r²SCAN gives cubic Al12Mo (space group Im-3) a V/N of 16.5 Å3/atom.

r2SCAN+rVV10 predicts that BaCd2As2 (space group P-3m1) has an electron effective mass m* of 0.13 m0.

r²SCAN gives HfOCl2 (space group Immm) an electronic part of the relative permittivity at the r²SCAN level of 3.68.

HSE06 predicts that tetragonal K3O4V (space group I-42m) has a calculated minimum direct band gap of 5.54 eV.

r2SCAN+rVV10, averaged at 300 K gives monoclinic GeBr·H2O (space group Cm) a direction-averaged hole mass of 0.73 m0.

r2SCAN+rVV10 gives WOSCl6 (space group C2) a net magnetization of 0.00 μB per atom.

r²SCAN gives cubic AsMgPd2 (space group Fm-3m) a formation energy per atom of -0.49 eV atom⁻¹.

r²SCAN gives cubic HPbZr3 (space group Pm-3m) a crystal density of 8.71 g/cc, an atomization energy per atom of 4.81 eV atom⁻¹ and a DOS at EF of 0.982 per eV per atom.

r²SCAN predicts that rhombohedral As2BaCu4 (space group R-3m) has a V/N of 17.9 Å3/atom. Experiment gives it a volume of 18.09 Å³/atom (diffraction).

r2SCAN+rVV10 gives orthorhombic Ga2RhY (space group Cmcm) a crystal density of 7.70 g/cc, an energy relative to competing phases of 20 meV atom⁻¹, an atomization energy per atom of 4.91 eV atom⁻¹ and a DOS at EF of 0.64 per eV per atom.

r²SCAN predicts that monoclinic BaN2Si (space group C2/c) has a V/N of 16.3 Å3/atom. In the lab, BaN2Si (Cmce) shows a volume of 15.09 Å³/atom (150 K, diffraction).

r2SCAN+rVV10 predicts that monoclinic Br3I4LaRa2 (space group P2_1) has an ε(0) of 10.0.